DFT results

With WC, we obtain for Cd₆Mg₂S₃Se₅ [No. 8] (+2% biaxial strain in the (001) plane, other dimensions held) a calculated bandgap energy of 0.84 eV.
With HSE06, we obtain for PbCdTe2 [R-3m] a calculated bandgap energy of 0.29 eV.
With PBEsol, we obtain for Ir₂Hf [No. 227] a calculated bandgap energy of 0.00 eV.
With RPBE, we obtain for SnMg₂GeO₆ [No. 146] a calculated bandgap energy of 2.78 eV.
With HSE06@PBE, we obtain for Na3As-type Na₃Sb a calculated bandgap energy of 1.05 eV. As measured, it has a band gap of 1.1 eV (hexagonal, Na3As type, n-type).
Calculations on Al₄Se₃S [No. 156] (-1% uniaxial strain along [11-20]) with HSE06 yield a calculated bandgap energy of 1.78 eV.
Calculations on TiHfF₈ [No. 3] with PBE+D3(BJ) yield a calculated bandgap energy of 4.63 eV.
With HSE06@PBE, we obtain for monoclinic ZrO₂ [No. 14] a calculated bandgap energy of 5.58 eV. When it is measured, the band gap is 5.5 eV.
With HSE06, we obtain for an ultrathin sheet of TiHfS₂Se₂ a calculated bandgap energy of 0.90 eV.
Calculations on rhombohedral MoS₂ (+1% biaxial strain in the (0001) plane) with GW (G0W0 from PBEsol) yield a calculated bandgap energy of 1.10 eV.
Calculations on Pt₄GeV [No. 187] (+2.4% biaxial strain in the (0001) plane, other dimensions held) with LAK yield a calculated bandgap energy of 0.00 eV.
Calculations on MoWN [No. 10] (+1.5% shear strain between [010] and [100]) with LAK yield a calculated bandgap energy of 0.00 eV.
Calculations on Y₂OTe₂ [No. 187] with r²SCAN yield a calculated bandgap energy of 0.88 eV.
Calculations on an ultrathin sheet of BN with HSE06@PBE yield a calculated bandgap energy of 5.64 eV.
Calculations on AlFeBi₂O₆ [No. 146] with PBE0 yield a calculated bandgap energy of 3.90 eV.
Calculations on In3GaSe4 [Pm] with HSE06@PBE yield a calculated bandgap energy of 0.95 eV.